First-principles data

Cs₂AgSbI₆ in Fm3̄m was studied in DFT-HSE06, where its calculated bandgap equals 0.85 eV.

Within DFT-HSE06, ZnSnO₃ in R3m is found to have a calculated bandgap of 0.43 eV. Experimentally, ZnSnO3 (R-3) has an optical gap of 3.7 eV (at an unstated temperature, by optical absorption).

Within DFT-r2SCAN, AcBi₂O₄Cl in P4/mmm is found to have a calculated bandgap of 1.59 eV.

Within r2SCAN+rVV10, BaMg₂F₆ in Fm3̄m is found to have a calculated bandgap of 8.23 eV.

CaRe₂O₈ in I4̄ was studied in DFT-HSE06, where its calculated bandgap equals 5.03 eV.

Na₇(HPO₄)₂(PO₄) in Pmn2₁ was studied in DD-RSH-CAM, where its calculated bandgap equals 8.82 eV.

LiOH in P4/nmm was studied in DFT-HSE06, where its calculated bandgap equals 5.82 eV.

NaBaP in P-62m was studied in DFT-HSE06, where its calculated bandgap equals 1.56 eV.

Ga₂BiAs in P4̄m2 was studied in r2SCAN+rVV10, where its calculated bandgap equals 0.00 eV.

Within r2SCAN+rVV10, GeIBr in P3m1 is found to have a calculated bandgap of 2.36 eV.

Within DFT-HSE06, SbBr₃ in P2₁2₁2₁ is found to have a calculated bandgap of 3.79 eV.

TiAuCd₆ in P4/nmm was studied in r2SCAN+rVV10, where its calculated bandgap equals 0.00 eV.